Simulation summary

We ran PET-OMAD-S (machine-learned potential) on titanium monosilicide [Cmmm] (remark: without LO-TO splitting) and found that its maximum zone-center phonon frequency (no LO-TO splitting) is 367 cm^-1.
We ran PBE on PbHfO2S [P4/mmm] (pressure: 3 GPa) (remark: without LO-TO splitting) and found that its maximum zone-center phonon frequency (no LO-TO splitting) is 482 cm^-1.
We ran r2SCAN on chalcopyrite silver indium sulfide [I-42d] ((110) in-plane biaxial strain of -1%) (remark: without LO-TO splitting) and found that its maximum zone-center phonon frequency (no LO-TO splitting) is 327 cm^-1.
When WMoS2Te2 [P3m1] ((0001) in-plane biaxial strain of +4.5%) is calculated with PBE+D3(BJ) (remark: without LO-TO splitting), the maximum zone-center phonon frequency (no LO-TO splitting) is 389 cm^-1.
When θ-alumina ((001) in-plane biaxial strain of +3%) is calculated with PET-OMAD-S+D3(BJ) (machine-learned potential) (remark: without LO-TO splitting), the maximum zone-center phonon frequency (no LO-TO splitting) is 813 cm^-1. Experiment gives unstrained Al2O3 (corundum, R-3c) a highest zone-centre phonon of 751 cm⁻¹ (ceramic, Raman backscattering).
When La2S2Te [I4/mmm] (at 4 GPa) is calculated with PBEsol (remark: without LO-TO splitting), the maximum zone-center phonon frequency (no LO-TO splitting) is 328 cm^-1.
When TaVC [P3m1] is calculated with PET-OMat-S (machine-learned potential) (remark: without LO-TO splitting), the maximum zone-center phonon frequency (no LO-TO splitting) is 628 cm^-1.
We ran LDA on HgZnSeTe [R3m] (remark: without LO-TO splitting) and found that its maximum zone-center phonon frequency (no LO-TO splitting) is 182 cm^-1.